Calculated properties

We ran GGA-PBEsol on AgPF4 (P4/mmm) and found that its softest optical mode frequency at q = 0 (negative if unstable) is -419.8 cm-1, its average electronic part of the relative permittivity is 4.303 and its static refractive index n(0) averaged over directions is 2.074.
When delafossite PdCoO2 (R-3m) (under uniaxial strain of +1.5% in the [0001] direction, other dimensions fixed) is calculated with GGA-PBEsol, the softest optical mode frequency at q = 0 (negative if unstable) is 158.2 cm-1, the phonon contribution to the basal-plane electrical resistivity at 300 K is 3.276 uOhm cm, the e-ph resistivity at 300 K (I ∥ c) is 263.5 uOhm cm, the electron-phonon coupling constant λ is 0.053 and the electronic MFP λe (T = 300 K) is 44.10 nm. In the lab, unstrained PdCoO2 (R-3m) shows a resistivity of 1070 μΩ cm (single crystal, along c, 300 K). In the lab, unstrained PdCoO2 (delafossite, R-3m) shows a resistivity of 2 μΩ cm (in the basal plane, 298 K).
When Hf3Si2 (P4/mbm) ((110) plane strained biaxially by -3%) is calculated with GGA-PBEsol, the softest optical mode frequency at q = 0 (negative if unstable) is 103.4 cm-1.
When ZnMoN2 (P6_3mc) ((10-10) plane strained biaxially by +1%) is calculated with GGA-PBEsol, the softest optical mode frequency at q = 0 (negative if unstable) is 61.49 cm-1.
When InAl2CNO (R-3m) is calculated with r2SCAN meta-GGA, the softest optical mode frequency at q = 0 (negative if unstable) is 70.26 cm-1.
When CdGe4Te5 (I4/mmm) (constrained to the CdSn4Te5 lattice) is calculated with r2SCAN meta-GGA, the softest optical mode frequency at q = 0 (negative if unstable) is -126.7 cm-1.
When fct iron platinum ([100] axis strained uniaxially by +2%) is calculated with r2SCAN meta-GGA, the softest optical mode frequency at q = 0 (negative if unstable) is 160.4 cm-1.
We ran PET-OMat-S (machine-learned potential) on Ru5Ge (P-3m1) and found that its softest optical mode frequency at q = 0 (negative if unstable) is -138.2 cm-1.
When ScSbSe (P4/nmm) is calculated with r2SCAN meta-GGA, the softest optical mode frequency at q = 0 (negative if unstable) is 48.27 cm-1.
We ran PET-OMat-S (machine-learned potential) on TaNb2C3 (P4/nmm) and found that its softest optical mode frequency at q = 0 (negative if unstable) is 82.91 cm-1.
We ran HISS on Mg2C3 (C2/m) (+3% biaxial strain in the (100) plane, other dimensions held) and found that its softest optical mode frequency at q = 0 (negative if unstable) is 213.2 cm-1.
When strontia (P6_3/mmc) (constrained to the BaO lattice) is calculated with PET-OMAD-S (machine-learned potential), the softest optical mode frequency at q = 0 (negative if unstable) is -82.63 cm-1.
We ran CHGNet 0.3.0 (machine-learned potential) on L12 Ni3Ge (Pm-3m) ((111) plane strained biaxially by -3%) and found that its softest optical mode frequency at q = 0 (negative if unstable) is 40.59 cm-1.
When stannite CuZn2InS4 ([110] axis strained uniaxially by +2.4%) is calculated with PBEsol+D3(BJ), the softest optical mode frequency at q = 0 (negative if unstable) is 65.28 cm-1.
When TaRhCoZn (I-4m2) (under 20 GPa pressure) is calculated with MACE-MPA-0 (machine-learned potential), the softest optical mode frequency at q = 0 (negative if unstable) is 149.5 cm-1.
When Mg2CdZnTe4 (P3m1) is calculated with PET-OMat-S (machine-learned potential), the softest optical mode frequency at q = 0 (negative if unstable) is 25.09 cm-1, the Tr(κL)/3 at 300 K is 4.122 W/(m·K), the basal-plane (⊥ c) lattice thermal conductivity at T = 300 K is 4.443 W/(m·K), the c-axis lattice thermal conductivity at 300 K is 3.481 W/(m·K) and the mean phonon thermal conductivity κph at 300 K, excluding phonon-isotope scattering is 4.226 W/(m·K).
When Sn6S5Se (P-3m1) (constrained to the Pb6S5Se lattice) is calculated with GGA-PBEsol, the softest optical mode frequency at q = 0 (negative if unstable) is -76.25 cm-1.
When KNCO (R3m) is calculated with GGA-PBEsol, the softest optical mode frequency at q = 0 (negative if unstable) is 116.6 cm-1, the average electronic part of the relative permittivity is 2.078, the static refractive index n(0) averaged over directions is 1.442 and the extraordinary minus ordinary refractive index is 0.232.
We ran r2SCAN meta-GGA on Rb2ScAgCl6 (Fm-3m) and found that its softest optical mode frequency at q = 0 (negative if unstable) is -37.79 cm-1.
When Hf2RhNiCu2Al2 (P-4m2) is calculated with GGA-PBEsol, the softest optical mode frequency at q = 0 (negative if unstable) is 53.36 cm-1, the phonon contribution to the basal-plane electrical resistivity at 300 K is 54.77 uOhm cm, the e-ph resistivity at 300 K (I ∥ c) is 48.04 uOhm cm, the electron-phonon coupling constant λ is 0.676 and the electronic MFP λe (T = 300 K) is 2.877 nm.
When TeSe3O (P1) ((010) plane strained biaxially by -2%) is calculated with MACE-MPA-0 (machine-learned potential), the softest optical mode frequency at q = 0 (negative if unstable) is 27.51 cm-1.
We ran r2SCAN meta-GGA on InAl2NAs2 (Cm) (under 4 GPa pressure) and found that its softest optical mode frequency at q = 0 (negative if unstable) is 67.02 cm-1.
We ran GGA-PBEsol on dilithium peroxide (P-6m2) (under 8 GPa pressure) and found that its softest optical mode frequency at q = 0 (negative if unstable) is 252.4 cm-1 and its basal-plane (⊥ c) lattice thermal conductivity at T = 300 K is 10.59 W/(m·K).
When LaAgCdSb2 (P3m1) (under 2 GPa pressure) is calculated with HSE06 hybrid DFT, the softest optical mode frequency at q = 0 (negative if unstable) is 47.97 cm-1.